* S<sub>3</sub>SeSn<sub>4</sub> (Amm2): DFT-HSE06 calculated VBM–CBM gap 0.61 eV [experimental value: SnS0.75Se0.25 (alloy, orthorhombic, Pnma): smallest direct gap 1.2 eV (film, UV-Vis transmission)]
* C<sub>10</sub>H<sub>16</sub>N<sub>2</sub>O<sub>8</sub>Pd (P1), at 1.5 GPa: DFT-HSE06 calculated VBM–CBM gap 4.35 eV